At the DFT (r2SCAN) level, tetragonal UFe₂Ge₂ [I4/mmm] shows a volume of 17.0 Å^3/atom.

At the DFT (r2SCAN) level, M'-type LuTaO₄ shows a volume of 11.9 Å^3/atom. In the lab, it shows a volume of 11.92 Å³/atom (diffraction).

At the DFT (r2SCAN) level, tetragonal Na₂Pt₂O₃ [I4₁/amd] shows a volume of 15.3 Å^3/atom.

According to DFT (r2SCAN), YNiCu [Imm2] has a volume of 17.0 Å^3/atom.